Band gap: calculated and measured

Dion–Jacobson layered perovskite KCa2Nb3O10 (P21/m)
- expt.: 3.5 eV (optical gap, at an unstated temperature)
- calculated, r2SCAN meta-GGA: 2.47 eV
- calculated, HSE06 hybrid DFT: 3.45 eV

chalcopyrite ZnSnAs2 (I-42d)
- expt.: 0.7 eV
- expt.: 0.67 eV
- expt.: 0.73 eV (chalcopyrite, 300 K)
- expt.: 0.59 eV (single crystal)
- calculated, PBE0: 1.24 eV
- calculated, mBJ: 0.78 eV
- calculated, DFT (PBE): 0.00 eV
- calculated, GW (G₀W₀@r2SCAN): 0.68 eV
- calculated, DFT (PBEsol): 0.00 eV

GdRh2Si2 (I4/mmm)
- expt.: 0 eV (a metal, no gap)
- calculated, DFT (PBE): 0.00 eV
- calculated, r2SCAN meta-GGA: 0.00 eV
- calculated, r2SCAN+rVV10: 0.00 eV

Fe5SiB2 (I4/mcm)
- expt.: 0 eV (metallic, no gap)
- calculated, HSE06 hybrid DFT: 0.00 eV
- calculated, r2SCAN meta-GGA: 0.00 eV
- calculated, DFT-LDA: 0.00 eV
- calculated, DFT (PBEsol): 0.00 eV
- calculated, DFT (PBE): 0.00 eV

BaTa2V2O11 (R-3m)
- expt.: 2.36 eV (powder, UV-vis diffuse reflectance)
- calculated, r2SCAN meta-GGA: 3.07 eV
- calculated, r2SCAN+U: 3.10 eV
- calculated, HSE06 hybrid DFT: 4.11 eV
- calculated, GW (G₀W₀@r2SCAN): 4.66 eV
- calculated, DD-r2SCANH with spin-orbit coupling: 5.02 eV

CaCd2P2 (P-3m1)
- expt.: 1.58 eV (powder, photoluminescence)
- calculated, DFT (PBE): 0.82 eV
- calculated, HSE06 hybrid DFT: 1.64 eV
- calculated, r2SCAN meta-GGA: 1.34 eV
- calculated, DFT (PBEsol): 0.89 eV
- calculated, DFT-LDA: 0.81 eV

EuMg2Bi2 (P-3m1)
- expt.: 0.3 eV (powder, thermal gap from Arrhenius fit of intrinsic resistivity)
- calculated, DFT (PBE): 0.00 eV
- calculated, DFT-LDA: 0.00 eV
- calculated, DFT (PBEsol): 0.00 eV
- calculated, HSE06 hybrid DFT: 0.98 eV
- calculated, r2SCAN meta-GGA: 0.30 eV

KBe2(BO3)F2 (R32)
- expt.: 8.45 eV (optical gap, UV absorption edge)
- expt.: 8.43 eV (optical gap, UV absorption edge)
- expt.: 9.7 eV (optical gap, 7 K, lowest)
- calculated, GW (G₀W₀@PBE): 9.27 eV
- calculated, PBE0: 8.91 eV
- calculated, HSE06 hybrid DFT: 8.14 eV
- calculated, DFT-LDA: 6.00 eV
- calculated, GW (G₀W₀@r2SCAN): 10.14 eV

AuTeI (P21/c)
- expt.: 0.9 eV (optical gap, approximate value, spectral reflectance)
- calculated, r2SCAN+rVV10: 0.95 eV
- calculated, r2SCAN-L: 1.02 eV
- calculated, HSE06 hybrid DFT: 1.39 eV
- calculated, PBE0: 2.26 eV
- calculated, DFT (PBEsol): 0.90 eV

NiTi (P21/m)
- expt.: 0 eV (martensite, metallic, no gap)
- calculated, DFT (PBEsol): 0.00 eV
- calculated, DFT (PBE): 0.00 eV
- calculated, DFT-LDA: 0.00 eV
- calculated, HSE06 hybrid DFT: 0.00 eV
- calculated, rMS-RPBEl: 0.00 eV

monoclinic GeP (C2/m)
- expt.: 0.9 eV
- calculated, HSE06 hybrid DFT: 1.11 eV
- calculated, DFT-LDA: 0.35 eV
- calculated, DFT (PBEsol): 0.22 eV
- calculated, r2SCAN meta-GGA: 1.08 eV
- calculated, GW (G₀W₀@r2SCAN): 1.21 eV

perovskite NaOsO3
- expt.: 0.1 eV (extrapolated to 0 K, by optical conductivity)
- calculated, HSE06 hybrid DFT: 1.69 eV
- calculated, DFT-LDA: 0.00 eV
- calculated, PBE0: 2.49 eV
- calculated, DFT (PBE): 0.13 eV
- calculated, DFT (PBEsol): 0.00 eV